First-principles data

With LAK, we obtain for Y2ScNb (space group Pmm2) a D(E) averaged from about 0.2 eV below to about 0.2 eV above EF of 0.970 states/eV per atom and a Fermi-surface average of vF of 2.539 10⁵ m/s. Calculations on MgCdGa4O8 (space group F-43m) (-2% biaxial strain in the (001) plane) with DFT-PBE yield a total (electronic + ionic) dielectric constant of 11.2. With HSE06+D3(BJ), we obtain for β-K3Bi (cell parameters taken from Rb3Bi) a computed lowest direct band-gap energy E_dir of 0.267 eV. With DFT-PBEsol, we obtain for SrFe2ZrO6 (space group P4/mmm) a D(E) averaged from about 0.2 eV below to about 0.2 eV above EF of 0.529 states/eV per atom, a near-EF spin polarization of -63.99 % and a highest spin moment of any atom of 2.399 Bohr magnetons. With DFT-PBEsol, we obtain for alpha-cristobalite SiO2 (ε_biax = +0.75% in the (001) plane) a total (electronic + ionic) dielectric constant of 4.0. In the lab, unstrained SiO2 (cristobalite, P41212) shows a static permittivity of 3.81 (ceramic, microwave frequency). With DFT (LDA), we obtain for ordered ZnSe0.25Te0.75 (space group Pm) (remark: doubtful: it includes the strain energy of another functional's geometry) a formation enthalpy of -0.42 eV per atom. Calculations on MoNbSe4 (space group P-6m2) with PBE+D3(BJ) yield a computed energy band gap of 0.00 eV. Calculations on SnGeGaSb3Te8 (space group Pm) with DFT-r2SCAN yield a ⟨d⟩ from the Ga site to its 6 NNs of 2.937 angstrom. Calculations on MgZnTe2 (space group Cm) with DFT (LDA) yield a computed energy band gap of 1.32 eV. With DFT-r2SCAN, we obtain for Zr2Si3C3Sn2 (space group P3m1) (at 2 GPa) an a-axis length of 3.183 angstrom, a c lattice constant of 18.55 angstrom, a density of 5.513 g/cc, a ⟨dNN⟩ of 2.130 angstrom, a shortest Si–neighbor distance in the first coordination shell of 1.810 angstrom and a distance from silicon to the furthest atom in its first coordination sphere of 1.946 angstrom. Calculations on BaSrTi2O6 (space group Pmm2) (under uniaxial strain of +2.4% in the [001] direction) with DFT-HSE06 yield a computed energy band gap of 3.61 eV. Experimentally, Ba0.5Sr0.5TiO3 (alloy, Pm-3m) has an optical gap of 3.05 eV (film, spin-coated at 5500 rpm on Si(100), annealed 850 C, reflectance Tauc plot). With MACE-MPA-0 (machine-learned potential), we obtain for Li4CoCuIn2 (space group R3m) (ε_biax = +1.5% in the (11-20) plane) an atomic volume of 15.9 A^3/atom. Calculations on layered LiNbO2 (ε_biax = -0.5% in the (0001) plane) with MACE-MPA-0 (machine-learned potential) yield a strain energy Es of 0.790 meV atom⁻¹ and a direction-averaged in-plane stress σip (positive for tension) of -2.458 GPa. Calculations on zinc-blende CdS (space group F-43m) (-1% biaxial strain in the (110) plane) with PBEsol+D3 yield a computed lowest direct band-gap energy E_dir of 0.941 eV. In experiments on unstrained CdS (cubic, F-43m), the band gap is 2.48 eV. With DFT-PBEsol, we obtain for RbLiTa2O6 (space group Pmm2) (-1% uniaxial strain along [100]) an atomic volume of 12.7 A^3/atom. With DFT-PBE, we obtain for Cs2TlFeF6 (space group Fm-3m) a computed energy band gap of 0.89 eV. With DFT-PBEsol, we obtain for CuH (space group P63mc) (-1% biaxial strain in the (10-10) plane) a wavenumber of the lowest-lying optical phonon at the Brillouin zone centre (negative if imaginary) of 94.52 cm^-1. Calculations on SnGeO4 (space group P-421m) with DFT-HSE06 yield a computed energy band gap of 2.86 eV. With DFT-r2SCAN, we obtain for TiAl (space group P-6m2) (at p = 12 GPa) (remark: without LO-TO splitting) a highest phonon wavenumber at q = 0 (without LO–TO splitting) of 399 cm^-1. Calculations on ErTaO4 (space group I-4m2) with DFT-PBE yield an atomic volume of 14.9 A^3/atom. Experimentally, ErTaO4 (P2/c) has a volume of 12.17 Å³/atom (diffraction). Calculations on TiNbN2 (space group P4/mmm) (under uniaxial strain of +2% in the [100] direction) with MACE-MPA-0 (machine-learned potential) yield a strain energy Es of 2.807 meV atom⁻¹ and an applied uniaxial stress (σ > 0 for tension) of 4.353 GPa. With DFT-PBE, we obtain for Cd3STe2 (space group I-4m2) (biaxially strained by +2% in the (100) plane, cell otherwise fixed) a strain energy Es of 6.596 meV atom⁻¹ and a direction-averaged in-plane stress σip (positive for tension) of 1.696 GPa. With revTPSS, we obtain for Hf2Ti2AlN3 (space group P63/mmc) (ε_biax = +2% in the (0001) plane) a D(E) averaged from about 0.4 eV below to about 0.4 eV above EF of 0.300 states/eV per atom. With PBE+D3(BJ), we obtain for Li3N-type Na3N (+1.12% [0001]/[1-100] shear strain) (remark: doubtful) a D(E) averaged from about 0.2 eV below to about 0.2 eV above EF of 0.089 states/eV per atom. With HSE06@PBE, we obtain for CaHfO2F2 (space group R3m) (under uniaxial strain of -2.4% in the [11-20] direction) a computed energy band gap of 7.52 eV. With DFT-r2SCAN, we obtain for Hf3Zr2N5 (space group R-3m) (remark: doubtful: it includes the strain energy of another functional's geometry) a formation enthalpy of -1.99 eV per atom. With PET-OMat-S (machine-learned potential), we obtain for TiWO5 (space group I4mm) (remark: without LO-TO splitting) a highest phonon wavenumber at q = 0 (without LO–TO splitting) of 977 cm^-1. With DFT-PBEsol, we obtain for SrAl2Te4 (space group I422) a bulk modulus B0 of 28 GPa. Calculations on ordered Mg0.875Zn0.125O (space group P2/m) (ε_biax = +3% in the (010) plane) with DFT-r2SCAN yield a computed energy band gap of 3.91 eV. Calculations on Mg2Cd2SSeTe2 (space group Pmm2) with DFT-PBE yield a computed lowest direct band-gap energy E_dir of 1.127 eV. With DFT-HSE06, we obtain for ZnCdSc4O8 (space group F-43m) (on the lattice of ZnCdIn4O8) a computed lowest direct band-gap energy E_dir of 4.424 eV. With PBE+D3(BJ), we obtain for CuPt-ordered InGaSb2 (space group R3m) a wavenumber of the lowest-lying optical phonon at the Brillouin zone centre (negative if imaginary) of 32.17 cm^-1.